Computed values

Calculations on Al3MoTi2 [P2/m] with WC yield a density of states within about 0.4 eV of the Fermi level of 0.633 states/eV per atom.
Calculations on ZrRuIrIn [I-4m2] with DFT (PBEsol) yield a density of states within about 0.4 eV of the Fermi level of 0.228 states/eV per atom and a highest zone-centre vibration of the computed cell of 229.6 cm⁻¹.
With BEEF-vdW, we obtain for La5Nb2O12 [C2/m] (remark: doubtful: a missing or small moment may come from starting with too little spin, or none) a density of states within about 0.4 eV of the Fermi level of 0.116 states/eV per atom.
Calculations on Ru5Si [P2/m] with LAK yield a density of states within about 0.4 eV of the Fermi level of 0.988 states/eV per atom.
With optB88-vdW, we obtain for Nb6Se4TaV [I4mm] a density of states within about 0.4 eV of the Fermi level of 0.612 states/eV per atom.
With rVV10, we obtain for Zr3TiSe2Te6 [P2/m] (+1% biaxial strain in the (001) plane) a density of states within about 0.4 eV of the Fermi level of 0.393 states/eV per atom, an energy relative to the unstrained cell of 1.142 meV/atom and a mean in-plane stress, positive in tension of 0.638 GPa.
Calculations on CuAl2-type BFe2 with r2SCAN meta-GGA yield a density of states within about 0.4 eV of the Fermi level of 0.460 states/eV per atom, a spin polarisation near the Fermi level of -44.67 % and a largest spin moment on one atom of 2.491 μB. Experiment gives it an ordered moment of 1.9 μB (tetragonal CuAl2-type, for Fe).
With HSE12s, we obtain for A15 Nb3Si [Pm-3n] a density of states within about 0.4 eV of the Fermi level of 0.938 states/eV per atom.
Calculations on Ba2Ga4InMgZn2 [C222] with HSE06 hybrid DFT yield a density of states within about 0.4 eV of the Fermi level of 0.336 states/eV per atom, a shear modulus (Hill average) of 37.55 GPa, a Young's modulus (Hill average) of 88.51 GPa, a highest zone-centre vibration of the computed cell of 233.8 cm⁻¹, an energy of mixing from BaMgZnGa2 and BaInZnGa2 in the I-4m2 structure of -11.97 meV/atom and a Poisson's ratio (Hill average) of 0.179.
Calculations on Al3N2P [P3m1] (+1.5% shear strain between [0001] and [11-20]) with optB88-vdW yield a density of states within about 0.4 eV of the Fermi level of 0.047 states/eV per atom.
Calculations on GeMo2Si7W2 [I4mm] with r2SCAN+rVV10 yield a density of states within about 0.4 eV of the Fermi level of 0.106 states/eV per atom.
Calculations on C2La2Pb3SiW4 [I4mm] with DFT (PBEsol) yield a density of states within about 0.4 eV of the Fermi level of 0.572 states/eV per atom, a shear modulus (Hill average) of 67.19 GPa, a Young's modulus (Hill average) of 170.7 GPa, an elastic constant C11 of 271.0 GPa, an elastic constant C12 of 126.9 GPa and an elastic constant C13 of 77.77 GPa.
With HSEsol, we obtain for AuPt [P4/nmm] (2 + 2 superlattice) a density of states within about 0.4 eV of the Fermi level of 0.619 states/eV per atom.
Calculations on CdInSr [Imm2] with r2SCAN meta-GGA yield a density of states within about 0.4 eV of the Fermi level of 0.389 states/eV per atom and a highest zone-centre vibration of the computed cell of 148.0 cm⁻¹.
Calculations on CoNiSe6Y2 [R-3] with TM yield a density of states within about 0.4 eV of the Fermi level of 0.473 states/eV per atom.
With DFT (PBEsol), we obtain for CGeSi5Sn [Pmm2] a density of states within about 0.4 eV of the Fermi level of 0.124 states/eV per atom, a shear modulus (Hill average) of 52.04 GPa, a Young's modulus (Hill average) of 130.8 GPa, a highest zone-centre vibration of the computed cell of 665.6 cm⁻¹, an energy of mixing from Sn2GeSi5 and C2GeSi5 in the Pmm2 structure of 136.9 meV/atom and a Poisson's ratio (Hill average) of 0.257.